First-principles data

With the Bethe-Salpeter equation (on r2SCAN's bands), we obtain for ZnAl$_{3}$TiN$_{5}$ in P6$_{3}$mc, #186 (gap: HSE06) a lowest singlet exciton binding energy from the Bethe–Salpeter equation of 0.219 eV, an E(first bright exciton) − E(S$_{1}$) of 11 meV, a total oscillator strength f$_{tot}$ of the first bright exciton of 1.16 per nm³, a first bright exciton's oscillator strength in its most strongly absorbed polarisation of 1.7 per nm³ and an exciton singlet–triplet splitting of 3.6 meV.
With r2SCAN, we obtain for LiScS$_{2}$ in R$\bar{3}$m, #166 a cell volume per atom of 18.0 Å3/atom.
With r2SCAN, we obtain for ZnMn$_{3}$CrS$_{5}$ in C2, #5 a crystallographic density D$_{x}$ of 3.54 g/cm^3, a formation energy ΔE$_{cp}$ relative to the most competing phases of 81 meV atom⁻¹ and a cohesion energy of 3.92 eV/atom.
As measured, NaHg2 (P6/mmm) has a density of 9.94 g/cm³ (modified AlB2 type). Calculations on NaHg2 in P6/mmm with PBE yield a crystallographic density D$_{x}$ of 9.09 g/cm^3, a formation energy ΔE$_{cp}$ relative to the most competing phases of -26 meV atom⁻¹, a cohesion energy of 0.73 eV/atom and a D(E$_{F}$) of 0.34 per eV per atom.
Experimentally, K2SbF5 (Cmcm) has a volume of 17.45 Å³/atom (diffraction). With PBE, we obtain for potassium pentafluoroantimonate(III) in Cmcm, #63 a cell volume per atom of 19.2 Å3/atom.
Calculations on Ca$_{2}$AuBi in P2$_{1}$/m, #11 with r2SCAN yield a magnetic moment per atom of 0.00 μ_B/atom.
Calculations on Sr$_{2}$ScGaO$_{5}$ in Ima2, #46 with r2SCAN yield a B$_{0}$ of 123 GPa.
With r2SCAN, we obtain for Na$_{2}$SnSiS$_{4}$ in I$\bar{4}$2m, #121 a crystallographic density D$_{x}$ of 2.84 g/cm^3, a formation energy ΔE$_{cp}$ relative to the most competing phases of 93 meV atom⁻¹ and a cohesion energy of 3.66 eV/atom.
With PBE, we obtain for B2 LuIr a B$_{0}$ of 146 GPa.
Calculations on CaMnO2 in P21/m with r2SCAN+U yield a crystallographic density D$_{x}$ of 4.29 g/cm^3 and a formation energy ΔE$_{cp}$ relative to the most competing phases of 21 meV atom⁻¹.
Calculations on RbMn2SbS in I4mm with r2SCAN yield a crystallographic density D$_{x}$ of 4.39 g/cm^3, a formation energy ΔE$_{cp}$ relative to the most competing phases of -10 meV atom⁻¹ and a cohesion energy of 3.35 eV/atom.
With r2SCAN, we obtain for TiFeNiGa in F$\bar{4}$3m, #216 a magnetic moment per atom of 0.00 μ_B/atom.
With r2SCAN, we obtain for IrVO$_{4}$ in P$\bar{4}$2$_{1}$m, #113 a max. atomic moment of 0.44 μ_B, a saturation magnetic polarisation J$_{s}$ of 0.00 T, a magnitude of the spin polarisation of the Fermi-level density of states of 97 % and an energy of the lowest non-ferromagnetic order relative to the ferromagnetic state of -31.9 meV per magnetic atom.
Calculations on Li$_{2}$SiN$_{2}$ in Pna2$_{1}$, #33 with r2SCAN yield a crystallographic density D$_{x}$ of 2.59 g/cm^3, a formation energy ΔE$_{cp}$ relative to the most competing phases of 34 meV atom⁻¹ and a cohesion energy of 4.56 eV/atom.
With r2SCAN, we obtain for RbFeTi3O8 in Cm a heat of formation of -2.87 eV/atom.
With r2SCAN+U+rVV10, we obtain for potassium nickel trichloride in Pnma, #62 a heat of formation of -1.50 eV/atom.
Calculations on LiPmF$_{4}$ in I4$_{1}$/a, #88 with r2SCAN yield a crystallographic density D$_{x}$ of 4.94 g/cm^3 and a formation energy ΔE$_{cp}$ relative to the most competing phases of 19 meV atom⁻¹.
Calculations on sodium tetrafluoroferrate in I4$_{1}$md, #109 with r2SCAN+U yield a maximum altermagnetic spin splitting of 0.28 eV, an average altermagnetic spin splitting of 0.046 eV and a stabilization energy of the best altermagnetic state over the best non-altermagnetic state of 18.4 meV per magnetic atom.
With PBE, we obtain for CsLaAlAsTe2 in Cmcm a heat of formation of -1.08 eV/atom.
With PBE, we obtain for NiCoO2 in R-3m a heat of formation of -0.84 eV/atom.
With PBE, we obtain for B2 WMo in Pm-3m a magnetic moment per atom of 0.00 μ_B/atom.
Calculations on LaFeH3 in Pm-3m with r2SCAN yield a magnetic moment per atom of 0.00 μ_B/atom.
With r2SCAN+rVV10, we obtain for FeC$_{7}$Br$_{2}$ in P2/m, #10 a heat of formation of -0.16 eV/atom.
Calculations on CsCoF$_{6}$ in C2/m, #12 with r2SCAN+U yield a magnetic moment per atom of 0.00 μ_B/atom.